First-principles data

Ti5AlSiC3 (R3m) / SevenNet-l3i5 (machine-learned potential) / elastic stiffness coefficient c44 83.23 GPa / Poisson's ratio ν_H in the Hill approximation 0.269 / v_L (polycrystal) 8.055 km/s / polycrystalline shear wave velocity 4.528 km/s / Debye temperature from elastic constants 639.6 K
W3Nb (Cmmm) / DFT (PBEsol) / incompressibility 287 GPa
NaMgAs (P4/nmm) / PBEsol+D3(BJ)-ATM / elastic stiffness coefficient c33 75.23 GPa / elastic stiffness coefficient c44 17.45 GPa / Poisson's ratio ν_H in the Hill approximation 0.249 / v_L (polycrystal) 4.750 km/s / polycrystalline shear wave velocity 2.747 km/s / Debye temperature from elastic constants 325.8 K
Mg3Cd3SeTe5 (P3m1) / DFT (LDA) / directional harmonic mean hole mass ⟨1/m_h*⟩⁻¹ 0.250 m_0
Ni2AuSn (Cmcm), +1.2% uniaxial strain along [100] / PET-MAD-S 1.6 (machine-learned potential) / volume per atom 14.5 A^3/atom
WAsO4 (I41/a) / PET-OMat-S (machine-learned potential) / volume per atom 11.0 A^3/atom
Ga3As2Sb (I-4m2) / AM05 / E_form -0.23 eV per atom
Sc2AlGaO6 (Cm) / DFT (PBEsol) / calculated E_g 2.87 eV
TiCoPtAl (Pmmm), -1.6% biaxial strain in the (001) plane / DFT (PBE) / volume per atom 13.9 A^3/atom
Ge2CdZnO4 (Cm) / DFT (r2SCAN) / electron effective mass 1.07 m_0
MgSnN2 (R3m), +2% uniaxial strain along [0001] / DFT (PBE) / a 3.427 angstrom / unit-cell parameter c 17.31 angstrom / density ρ 4.838 g/cc / mean NN distance 2.072 angstrom / d_min(Sn–first shell) 2.018 angstrom / longest Sn–X distance (X = first-shell neighbor) 2.166 angstrom
anhydrite (CaSO4) (Cmcm), -2.4% biaxial strain in the (001) plane / DFT (PBEsol) / volume per atom 12.1 A^3/atom [experimental value: unstrained CaSO4 (Cmcm): volume = 12.73 Å³/atom (diffraction)]
Pt4Pd2GeSi2 (Immm) / PET-OMat-S (machine-learned potential) / E_form -0.61 eV per atom
Co3NiSi8 (Cmmm), -1% uniaxial strain along [010] / MACE-MPA-0 (machine-learned potential) / volume per atom 13.0 A^3/atom
B1 ZrN, +3% uniaxial strain along [111] / DFT (PBE) / lowest q = 0 optical phonon frequency ν_opt (minus sign if imaginary) 459.8 cm⁻¹
Cs5RbI6 (P2/m) / WC / incompressibility 14 GPa
Zr2Sn2S7Se (P3m1), at 0.5 GPa / r2SCAN+D3(BJ) / calculated smallest direct gap 1.393 eV
1T-HfS2 / HSEsol / calculated smallest direct gap 2.605 eV
Ga3AlN4 (P3m1), -1.6% uniaxial strain along [0001] / PBEsol+D3 / calculated smallest direct gap 2.517 eV [experimental value: Ga3AlN4 (alloy, P63mc): band gap = 3.95 eV (film, 106 nm, 300 K, spectroscopic ellipsometry)]
ordered Ta0.2Nb0.8N (Cm), +3% biaxial strain in the (001) plane / DFT (r2SCAN) / a 12.98 angstrom / b 3.039 angstrom / unit-cell parameter c 5.766 angstrom / density ρ 9.132 g/cc / mean NN distance 2.204 angstrom / d_min(Nb–first shell) 2.202 angstrom
Mg2PdZn (P4/mmm), +0.5% uniaxial strain along [001] / revPBE (remark: doubtful) / mean Fermi speed 9.664 10⁵ m/s
PbSrHfTiO6 (Pmm2), on the lattice of BaSrHfTiO6 / DFT (PBEsol) / mean NN distance 2.062 angstrom / mean distance between the lead site and the 12 closest atoms 2.898 angstrom
Hg2SeTe (R3m) / DFT (PBE) / lowest q = 0 optical phonon frequency ν_opt (minus sign if imaginary) 19.21 cm⁻¹
KH2PO3S (Cm), +1% biaxial strain in the (010) plane, other dimensions held / DFT (PBEsol) (remark: without LO-TO splitting) / top zone-centre optical mode 2293 cm⁻¹
ordered Ge1.5Si1.5N4 (Cc), -1% biaxial strain in the (100) plane / DFT (PBE) / a 8.134 angstrom / b 13.79 angstrom / unit-cell parameter c 5.767 angstrom / density ρ 4.253 g/cc / mean NN distance 1.760 angstrom / d_min(N–first shell) 1.723 angstrom
Ga2Al2Sb3P (P3m1) / DFT (PBE) (remark: doubtful: the gap is so narrow that the bands may be crossed or inverted) / calculated smallest direct gap 0.017 eV
CsCl-type NiMn, at 20 GPa / DFT (PBE) / magnetic moment per atom 2.14 μ_B/atom
AgBiPCl, sheet, +2% biaxial strain in its plane / DFT (LDA) (remark: without LO-TO splitting) / top zone-centre optical mode 296 cm⁻¹
ordered KCl0.8Br0.2 (R-3m) / PET-OMat-S (machine-learned potential) / volume per atom 33.5 A^3/atom
InBN2 (R3m), at 8 GPa / GW (G₀W₀@PBE) / calculated E_g 1.60 eV
InGa2Al3N6 (Cm), at 16 GPa / DFT (PBE) / a 11.55 angstrom / b 3.140 angstrom / unit-cell parameter c 7.498 angstrom / density ρ 5.304 g/cc / mean NN distance 1.885 angstrom / d_min(N–first shell) 1.835 angstrom
Ti2TaNbN4 (P2/m), +1.2% shear strain between [001] and [010] / DFT (PBE) / mean NN distance 2.142 angstrom / d_min(Ti–first shell) 2.118 angstrom / longest Ti–X distance (X = first-shell neighbor) 2.154 angstrom